First-principles data

compound; symmetry; case; theory; remark; result; lab value
trigonal TaSiC2; No. 156; -; r2SCAN; -; E_f 0.3 eV/atom; -
FePtPd3Ni3; P-4m2; +2.25% shear strain between [001] and [100]; LDA (VWN); -; "density of states within about 0.2 eV of the Fermi energy 1.327 states/eV per atom; spin polarisation near the Fermi level -63.78 %; maximum local spin moment 3.125 Bohr magnetons"; -
NiCu2AuSn2; I4mm; -; PET-OMat-S (machine-learned potential); -; atomic volume 17 Å3/atom; -
trigonal Ge5Si3; No. 156; -; PBE; -; atomic volume 23 Å3/atom; -
rhombohedral B6N5P; No. 146; -; GFN1-xTB (tight binding); -; "stiffness matrix element C13 82.23 GPa; stiffness matrix element C33 796.6 GPa; stiffness matrix element C44 230.8 GPa; Poisson's ratio ν_H in the Hill approximation 0.166; estimated Vickers hardness (empirical correlation) 41.27 GPa; longitudinal acoustic velocity (polycrystalline average) 14.30 km s⁻¹"; -
ScAuGe; P63mc; -; PBE; doubtful; density of states within about 0.2 eV of the Fermi energy 0.182 states/eV per atom; -
cubic Cd3HgTe4; No. 215; -; LDA; -; "Poisson's ratio ν_H in the Hill approximation 0.350; longitudinal acoustic velocity (polycrystalline average) 3.184 km s⁻¹; transverse sound velocity v_t of the polycrystalline aggregate 1.528 km s⁻¹; Debye temperature derived from elastic moduli 158.4 K"; -
monoclinic InGaAl2O6; No. 8; -; PBEsol; -; calculated smallest direct gap 2.808 eV; -
Nb2VN3; P-3m1; -; PBEsol; -; "a-axis length 3.026 Å; c-axis lattice parameter 7.441 Å; crystal density 7.846 g/cc; mean nearest-neighbour distance 2.126 Å; shortest V nearest-neighbour distance 2.075 Å; maximum first-shell V–neighbour separation r_max 2.075 Å"; -
hexagonal CrSe; No. 194; -; HSEsol; -; maximum local spin moment 3.518 Bohr magnetons; ordered moment 2.9 μB (powder, for Cr, in the basal plane, neutron diffraction)
cubic KF; No. 225; under biaxial strain of +2.4% in the (001) plane; r2SCAN+D3(BJ); -; minimum optical phonon frequency ω_min at the Γ point (imaginary modes negative) 168.2 1/cm; -
HfTi3Si4; P21/m; +3% biaxial strain in the (001) plane; RPBE; -; density of states within about 0.4 eV of the Fermi energy 0.442 states/eV per atom; -
hexagonal K3Sb; No. 194; under biaxial strain of +2% in the (0001) plane; GW (G0W0@PBE); -; calculated VBM–CBM gap 0.7 eV; K3Sb (hexagonal, P63/mmc): band gap 1.1 eV (n-type photocathode)
Na2PtO6; R-3; at 6 GPa; PET-OMat-S+D3(BJ) (machine-learned potential); -; atomic volume 11 Å3/atom; -
CaPd2As2; I4/mmm; -; revTPSS; -; density of states within about 0.2 eV of the Fermi energy 0.380 states/eV per atom; -
anatase TiO2; No. 141; [001] axis strained uniaxially by -1.2%; Buckingham (force field); without LO-TO splitting; highest-frequency Γ mode without LO–TO splitting 822 1/cm; unstrained TiO2 (anatase, I41/amd): highest zone-centre phonon 639 cm⁻¹ (powder, Raman)
trigonal Co3Pd5Ni2; No. 156; -; EAM (force field); -; atomic volume 13 Å3/atom; -
orthorhombic MoCrO6; No. 38; under biaxial strain of +0.75% in the (001) plane; HSE06; -; calculated VBM–CBM gap 2.8 eV; -
tetragonal Sr2VPtO6; No. 123; -; PET-OMat-S (machine-learned potential); -; atomic volume 13 Å3/atom; -
tetragonal Hf2CoCu; No. 123; -; SevenNet-0 (machine-learned potential); -; atomic volume 16 Å3/atom; -
Pb2ZrTiO6; R3m; -; PBEsol; -; "minimum optical phonon frequency ω_min at the Γ point (imaginary modes negative) -67.20 1/cm; one-third of the trace of the high-frequency dielectric tensor 6.916; directionally averaged long-wavelength refractive index 2.630; extraordinary minus ordinary refractive index -0.094"; "PbZr0.5Ti0.5O3 (alloy, P4mm): refractive index 2.54 (film, ellipsometry at 633 nm); PbZr0.5Ti0.5O3 (perovskite, P4mm): electronic permittivity 5.64 (film, spectroscopic ellipsometry)"
HFeSe2; Pnnm; +1.6% biaxial strain in the (001) plane; PBEsol; -; "maximum first-shell Se–neighbour separation r_max 1.714 Å; strain along the (001) plane normal -1.060 %"; -
hexagonal Cd2In2O5; No. 194; using the Zn2In2O5 cell parameters; HSE06@PBE; -; calculated smallest direct gap 1.757 eV; -
hexagonal Cr2SbTe; No. 187; under biaxial strain of -1.2% in the (0001) plane; HSE06; -; calculated VBM–CBM gap 0.0 eV; -
trigonal TlGaSeTe; No. 156; -; PBE+D3(BJ); -; calculated VBM–CBM gap 0.0 eV; -
monoclinic ZrTiO4; No. 8; [010] axis strained uniaxially by -1.6%; GLLB-SC; doubtful; m_e* 5.52 m_0; -
rhombohedral Hf3Si3N8; No. 146; [1-100] axis strained uniaxially by +1%; PBEsol; -; calculated smallest direct gap 2.713 eV; -
cubic Li2AgAl; No. 216; -; r2SCAN; -; calculated VBM–CBM gap 0.0 eV; -
cubic Tl2TeCl6; No. 225; under biaxial strain of -0.75% in the (001) plane; SevenNet-0 (machine-learned potential); -; "energy difference ΔE with respect to the unstrained lattice 0.158 meV per atom; mean in-plane normal stress in the tension-positive convention -0.111 GPa"; -
rhombohedral Li3VF7; No. 160; -; PBE+U; -; maximum local spin moment 0.990 Bohr magnetons; -
cubic HfO2; Fm-3m; at 3 GPa; PBE; -; atomic volume 11 Å3/atom; HfO2 (Fm-3m) at ambient pressure: volume 11.15 Å³/atom (diffraction)
cubic CaTiO3; Pm-3m; -; PBEsol; -; "a-axis length 3.849 Å; crystal density 3.960 g/cc; mean nearest-neighbour distance 2.084 Å; shortest Ti nearest-neighbour distance 1.924 Å; maximum first-shell Ti–neighbour separation r_max 1.924 Å"; "a = 3.81 Å (perovskite (E2_1), indexed as cubic perovskite type); CaTiO3 (perovskite, Pnma): density 3.98 g/cm³"